DFT results

Crystal	Symmetry	Case	experiment	Method	Remark	Result
A15 molybdenum(211) surface	-	-	Mo (bcc, Im-3m): work function 4.6 eV (single crystal, (211) face, clean surface, relative to the tip's average work function, probe-hole field emission microscopy)	r2SCAN+rVV10	-	vacuum work function 4.34 eV
Gd2Ni7(10-11) surface	R-3m	-	-	DFT-r2SCAN	-	surface formation energy 1.85 J/m^2
zircon-type lutetium orthovanadate	I41/amd	-	highest zone-centre phonon 899 cm⁻¹ (Raman)	DFT-HSE06	without LO-TO splitting	ω_max(Γ) 945 cm⁻¹
Ca4Al6O12S	I-43m	-	-	DFT-r2SCAN	-	cell volume per atom 16.0 Å3/atom
Ba12Sr4HfTi15O48	R3m	-	-	r2SCANh	-	calculated energy gap including spin-orbit interaction 3.61 eV; density ρ 5.97 g/cc; energy above the convex hull of competing phases 8 meV per atom
copper cadmium tin selenide	I-42m	-	-	DFT (LDA)	-	total magnetic moment per atom 0.00 μB per atom
Dy5GeSe4	I4/m	-	-	r2SCAN+rVV10	-	cell volume per atom 23.7 Å3/atom
TbMgGa(11-20) surface	P-62m	-	-	r2SCAN+rVV10	-	surface formation energy 1.40 J/m^2
In2Te	P-3m1	-	-	DFT-r2SCAN	-	elastic shear modulus 16 GPa; Young's modulus 41 GPa
Ca24Ti3SnO32	Pm-3m	-	-	r2SCANh	-	calculated energy gap including spin-orbit interaction 5.01 eV; density ρ 3.44 g/cc; energy above the convex hull of competing phases 13 meV per atom
Pd3Pt4(017) surface	Immm	-	-	DFT-r2SCAN	-	H2S adsorption energy ΔE_ads in the molecular state from r2SCAN -0.92 eV
PtIrO4	Cmmm	(010) surface	-	DFT-r2SCAN	-	vacuum work function 6.68 eV
α-strontium metasilicate	C2/c	-	static permittivity 7 (approximate value)	DFT-r2SCAN	-	ε_s 7.2
Rb2Sn(SeO4)2	R-3m	-	-	DFT-HSE06	-	calculated band gap 4.42 eV
MgGeTeO6	P-31c	-	-	r2SCAN+U, scaled to measurement	-	E_em(Mn²⁺) from r²SCAN+U 2.05 eV
WTc2P12	C2/c	-	-	DFT-r2SCAN	-	total magnetic moment per atom 0.00 μB per atom
triclinic silver dimolybdate	-	-	-	DFT-r2SCAN	-	density ρ 5.90 g/cc; energy above the convex hull of competing phases 0 meV per atom; cohesive energy (E_coh) 4.95 eV per atom
Cs3CoBr5	I4/mcm	-	-	DFT-HSE06	-	calculated band gap 4.09 eV
V5CAs3	P63/mcm	-	-	DFT-r2SCAN	-	elastic shear modulus 81 GPa; Young's modulus 207 GPa
TiP-type zirconium monoarsenide	-	-	-	DFT-r2SCAN	-	formation enthalpy -1.33 eV per atom
Ag5Hg4P8Cl5	C2/m	-	-	DFT-r2SCAN	-	density ρ 6.00 g/cc; energy above the convex hull of competing phases -20 meV per atom; cohesive energy (E_coh) 2.64 eV per atom
Ca2Pd2Sn	Fdd2	-	-	DFT-r2SCAN	-	density ρ 5.91 g/cc; energy above the convex hull of competing phases -5 meV per atom; cohesive energy (E_coh) 3.93 eV per atom; DOS(E_F) 0.20 per eV per atom
Ca2Al7	R-3m	(10-14) surface	-	DFT (LDA)	-	surface formation energy 1.01 J/m^2
Ru7B3	P63mc	dilute Co solute	-	DFT-r2SCAN	-	dissolution energy of cobalt 0.08 eV; dissolution energy of cobalt at saturation 0.08 eV; relaxation volume of the Co solute -2.5 Å³